Benchmark for RhPb2 (I4/mcm)

### Lattice constant c
| source | value | notes |
|---|---|---|
| DFT (PBE) | 5.914 Å | calculated |
| DFT (r2SCAN) | 5.882 Å | calculated |
| DFT (PBEsol) | 5.816 Å | calculated |
| experiment | 5.865 Å | C16 type |
| experiment | 5.831 Å | 295 K, powder X-ray diffraction |
| experiment | 5.853 Å | CuAl2 type, X-ray diffraction |

### Lattice constant a
| source | value | notes |
|---|---|---|
| DFT (PBEsol) | 6.675 Å | calculated |
| DFT (r2SCAN) | 6.73 Å | calculated |
| DFT (PBE) | 6.799 Å | calculated |
| experiment | 6.65 Å | CuAl2 type (C16) |

### Superconducting temperature
| source | value | notes |
|---|---|---|
| isotropic Eliashberg theory in r2SCAN | 1.2 K | calculated |
| isotropic Eliashberg theory in PBEsol | 0.8 K | calculated |
| anisotropic Eliashberg theory in PBEsol | 0.9 K | calculated |
| anisotropic Eliashberg theory in r2SCAN | 1.3 K | calculated |
| experiment | 2.66 K | C16 |

### Volume
| source | value | notes |
|---|---|---|
| DFT (PBEsol) | 21.61 Å³/atom | calculated |
| PET-OMAD-S (machine-learned potential) | 21.64 Å³/atom | calculated |
| revTPSS | 21.41 Å³/atom | calculated |
| optB88-vdW | 24.08 Å³/atom | calculated |
| hybrid DFT (HSE06) | 21.79 Å³/atom | calculated |
| DFT (r2SCAN) | 22.16 Å³/atom | calculated |
| PET-OMat-S (machine-learned potential) | 22.98 Å³/atom | calculated |
| HISS | 21.51 Å³/atom | calculated |
| SevenNet-l3i5 (machine-learned potential) | 23.02 Å³/atom | calculated |
| CHGNet 0.3.0 (machine-learned potential) | 23.19 Å³/atom | calculated |
| DFT (PBE) | 22.83 Å³/atom | calculated |
| MACE-MPA-0 (machine-learned potential) | 22.86 Å³/atom | calculated |
| PET-MAD-S 1.6 (machine-learned potential) | 22.34 Å³/atom | calculated |
| r2SCAN+rVV10 | 21.77 Å³/atom | calculated |
| experiment | 21.64 Å³/atom | diffraction |

### Band gap
| source | value | notes |
|---|---|---|
| WC | 0.00 eV | calculated |
| OFR2 | 0.00 eV | calculated |
| r2SCAN+rVV10 | 0.00 eV | calculated |
| DFT (PBEsol) | 0.00 eV | calculated |
| hybrid DFT (HSE06) | 0.00 eV | calculated |
| rev-vdW-DF2 | 0.00 eV | calculated |
| DFT (LDA) | 0.00 eV | calculated |
| DFT (PBE) | 0.00 eV | calculated |
| optB88-vdW | 0.00 eV | calculated |
| DFT (r2SCAN) | 0.00 eV | calculated |
| optB86b-vdW | 0.00 eV | calculated |
| MS-B86bl | 0.00 eV | calculated |
| LAK | 0.00 eV | calculated |
| HISS | 0.00 eV | calculated |
| experiment | 0 eV | C16, a metal, no gap |